[PBE] wurtzite InN (P63mc, #186): c44 = 47.12 GPa, Poisson's ratio (Hill) = 0.309, empirically predicted hardness H_V = 8.039 GPa, v_L (polycrystal) = 5.379 km/s, polycrystalline shear wave velocity = 2.830 km/s, Debye temperature from elastic wave velocities = 373.2 K; vs observed: nanoindentation hardness 8.8 GPa (295 K, nanoindentation on the basal faces), Debye temperature 660 K (wurtzite, calorimetric, calorimetry); InN (P63mc): C44 55 GPa (film, grazing-incidence inelastic x-ray scattering)
[r2SCAN] NaBaTiBiO6 (F-43m, #216): effective mass of electrons = 0.35 m0
[LDA] ordered SnS0.4Se0.4Te0.2 (Imm2, #44): V/N = 25.7 Å³/atom
[PBE] La3Ni5Ge (Imma, #74): lattice parameter along the a axis = 7.128 Å, length of lattice vector b = 12.80 Å, length of lattice vector c = 7.315 Å
[TPSS] stannite Cu2HgSnSe4 (I-42m, #121) (remark: doubtful: it includes the strain energy of another functional's geometry): ΔH_f = -0.22 eV atom⁻¹
[PBE0@PBE] ZrGeSi2O8 (P2/m), -2% biaxial strain in the (100) plane: calculated direct band gap = 4.107 eV
[r2SCAN] Ni (Fm-3m, #225), antiferromagnetic order between adjacent (111) planes (remark: doubtful: it includes the strain energy of another functional's geometry): relative energy E_rel (FM-initialized state taken as zero) = 88.70 meV per Ni atom
[SCAN] Co2Si (P63/mmc, #194), at a pressure of 10 GPa: DOS within ~0.2 eV of E_F = 0.695 states/eV per atom
[PBE+D3(BJ)] AuCu3O2 (R-3m) (remark: doubtful: it includes the strain energy of another functional's geometry): ΔH_f = -0.16 eV atom⁻¹
[HSE06] ordered LuTa0.5Nb0.5O4 (P2, #3): calculated direct band gap = 5.238 eV
[PBE] KNaZn2F6 (Fm-3m), -3% uniaxial strain along [001]: hole conductivity effective mass (directional harmonic mean) = 1.110 m0, total energy per atom referenced to zero strain = 4.608 meV per atom, uniaxial stress (tension positive) = -3.451 GPa
[LDA] TiSi2O6 (C222): calculated band gap E_g = 4.34 eV
[WC] CaMgTe2 (P3m1, #156), under biaxial strain of +3.6% in the (0001) plane, other dimensions fixed: calculated direct band gap = 1.986 eV
[TPSS] AlCu (Pmmn, #59): DOS within ~0.2 eV of E_F = 0.250 states/eV per atom
[PBEsol] ordered InSe0.125S0.5Te0.375 (Cmm2, #35): ΔH_f = -0.35 eV atom⁻¹
[Stillinger-Weber (force field)] CdHgZnSe3 (Imm2, #44): V/N = 26.1 Å³/atom
[MACE-MPA-0 (machine-learned potential)] ordered PbS0.5Se0.5 (P4/mmm, #123): V/N = 28.8 Å³/atom
[PBE+D3(BJ)] ScSe (P-3m1, #164), under biaxial strain of +2% in the (0001) plane, other dimensions fixed: average nearest-neighbor distance ⟨d_NN⟩ = 2.674 Å, shortest Se–X distance (X in the first shell) = 2.605 Å, longest Se–neighbour distance in the first coordination sphere = 2.828 Å
[LDA] ScAlO3 (R-3c, #167), at a pressure of 15 GPa: calculated direct band gap = 4.064 eV
[PBE] ordered Ba0.5Sr0.5TiO3 (P4/mmm, #123), -1.5% [001] uniaxial strain: lattice parameter along the a axis = 3.998 Å, length of lattice vector c = 7.841 Å, ρ = 5.522 g/cc, average nearest-neighbor distance ⟨d_NN⟩ = 2.136 Å, shortest Ba–X distance (X in the first shell) = 2.827 Å, longest Ba–neighbour distance in the first coordination sphere = 2.841 Å
[PBE+D3(BJ)] metacinnabar (HgS): ΔH_f = -0.22 eV atom⁻¹; vs observed: formation enthalpy -53.6 kJ/mol (metacinnabar, 298.15 K)
[PBEsol] vacancy-ordered double perovskite Rb2SnBr6: calculated band gap E_g = 1.13 eV
[PBE] Sr2PbTiO6 (P4mm), +4.5% shear strain between [110] and [001]: effective mass of electrons = 0.34 m0
[PET-OMat-S (machine-learned potential)] GeSi5C5Sn (Cm): V/N = 12.8 Å³/atom
[PBE] Ta5W2C7 (R-3m, #166): ΔH_f = -0.41 eV atom⁻¹
[SevenNet-l3i5 (machine-learned potential)] CaZn2O3 (C2): lowest ω_opt(Γ) (< 0 if imaginary) = 105.9 cm^-1
[MACE-MPA-0 (machine-learned potential)] ZnSiSb2 (R3m, #160): polycrystalline shear modulus in the Voigt-Reuss-Hill approximation = 13.98 GPa, aggregate Young's modulus Y (VRH) = 38.04 GPa, c11 = 71.16 GPa, c12 = 41.62 GPa, c13 = 28.48 GPa, c33 = 70.84 GPa
[PBEsol] TlCu4S3 (P4/mmm, #123): DOS within ~0.2 eV of E_F = 0.439 states/eV per atom
[MEAM (force field)] Si7C3 (R3m, #160) (remark: doubtful: it relaxed to a cell whose proportions differ from the given one's by over 8%): Debye temperature from elastic wave velocities = 725.4 K
[MACE-MPA-0+D3(BJ) (machine-learned potential)] SnO2 (P3121): ΔH_f = -1.53 eV atom⁻¹; vs observed: SnO2 (tetragonal, P42/mnm): formation enthalpy -577.6 kJ/mol (298.15 K)
[HSE06] ordered Hf0.5Ti0.5AsBr, 2D sheet, +2% in-plane biaxial strain (remark: doubtful): ionization energy = 5.79 eV
[PBEsol] AgAlAs2P2 (C2, #5): effective mass of electrons = 0.24 m0